Calculations on tetragonal Ge1 Mo1 Si1 Ta1 Ti2 (space group P4mm) (1:1 superlattice) with GGA-PBEsol yield a volume per atom of 15.1 Å³/atom.
Calculations on orthorhombic B3 Cr1 Nb1 (space group Amm2) (1:1 superlattice) with optPBE-vdW (remark: doubtful: it includes the strain energy of another functional's geometry) yield a ΔE_f of -0.51 eV atom⁻¹.
With HSE, we obtain for tetragonal Co1 Ga2 Mg1 Sr1 (space group P4/mmm) (remark: doubtful: it includes the strain energy of another functional's geometry) a ΔE_f of -0.21 eV atom⁻¹.
Calculations on hexagonal Cu1 Gd1 Si1 (space group P6_3/mmc) with MACE-MPA-0 (machine-learned potential) yield a volume per atom of 19.2 Å³/atom.
Calculations on PtMn4 (space group I4/m) with PBEsol+DMFT (remark: not the ground state) yield a long-time d-shell moment in the paramagnet (maximum over sites) of 1.003 μ_B, a max. instantaneous d moment of 2.299 μ_B and a quasiparticle mass renormalization of 2.218.
With GGA-PBEsol, we obtain for orthorhombic S1 Ti3 (space group Cmcm) a ΔE_f of -0.95 eV atom⁻¹.
With r²SCANh, we obtain for hexagonal As1 Cs1 Zn1 (space group P6_3/mmc) a calculated E_gap of 1.23 eV.
With optPBE-vdW, we obtain for monoclinic Ag1 Au1 Ge1 Te4 Zn1 (space group P2) (2:2 superlattice) a volume per atom of 31.7 Å³/atom.
Calculations on tetragonal Hg2 S1 Se1 (space group P-4m2) (2:2 superlattice) with CHGNet 0.3.0 (machine-learned potential) yield a polycrystalline shear modulus in the Voigt-Reuss-Hill approximation of 4.61 GPa, an E_VRH of 13.39 GPa, a polycrystalline Poisson's ratio ν (Hill average) of 0.453, a longitudinal sound velocity v_l (polycrystalline) of 2.688 km s⁻¹, a speed of sound (shear waves, polycrystal) of 0.790 km s⁻¹ and a Debye temperature from elastic wave velocities of 87.46 K.
With EAM (force field), we obtain for cubic Al1 Co1 Ni1 Ta1 (space group F-43m) (1:1 superlattice) a bulk elastic modulus of 132 GPa.
Calculations on ScSbIn2O6 (space group R3) (1 + 1 superlattice) with MACE-MPA-0 (machine-learned potential) yield a Debye temperature from elastic wave velocities of 326.2 K.
With HSE, we obtain for orthorhombic Ge2 Hf1 Zr1 (space group Pmc2_1) (2:2 superlattice) a ΔE_f of -0.82 eV atom⁻¹.
Calculations on orthorhombic As1 P1 Sb1 Y3 (space group Pmmn) (2:2 superlattice) with PET-OMAD-S (machine-learned potential) yield a ΔE_f of -1.46 eV atom⁻¹.
Calculations on cubic Al1 Ga1 V6 (space group Pm-3) (1:1 superlattice) with HSE (remark: doubtful) yield a total magnetic moment per atom of 0.50 μ_B/atom.
With GGA-PBEsol, we obtain for trigonal Ta1 Ti1 (space group P-3m1) (4:4 superlattice) an electronic DOS in a window of about ±0.4 eV centered on the Fermi energy of 1.349 states/eV per atom.
Calculations on bcc Ti with r²SCAN yield a volume per atom of 17.2 Å³/atom. When Ti (Im-3m) is measured, the volume is 17.68 Å³/atom (298 K, diffraction).